Computed values

[PET-MAD-S 1.6 (machine-learned potential)] CaLaRu2Sn2 (P4mm): volume = 25 Å^3/atom
[r²SCAN] Au3In intermetallic (Pm-3m): volume = 18 Å^3/atom; vs lab value: Au3In (Pmmn): volume 17.98 Å³/atom (diffraction)
[PET-MAD-S 1.6 (machine-learned potential)] radium tin fluoride (RaSnF6) (R-3): volume = 15 Å^3/atom
[EAM (force field)] tungsten (W) (Pm-3n), -0.5% uniaxial strain along [110]: volume = 15 Å^3/atom; vs lab value: unstrained W (Pm-3n): volume 16.42 Å³/atom (diffraction)
[r²SCAN] barium iridium rhodium oxide (BaIrRhO6) (P312), +0.5% uniaxial strain along [0001]: volume = 15 Å^3/atom
[SG4] TiAl5Mo3Ni3 intermetallic (Cmm2): volume = 14 Å^3/atom
[PBEsol+U] Zn6S5Se (Pmm2): volume = 19 Å^3/atom
[HSE06] Li2InGaS4 (I-4): volume = 21 Å^3/atom